Calculated properties

Task: estimate the PET-OMat-S (machine-learned potential) result for As2In5NP2 (R3m).
Answer: V/N 25.5 Å^3/atom

Q: What does PBEsol give for cattierite (cobalt disulfide)?
A: The V/N is 13.1 Å^3/atom.
In the lab, it shows a volume of 14.16 Å³/atom (295 K, diffraction).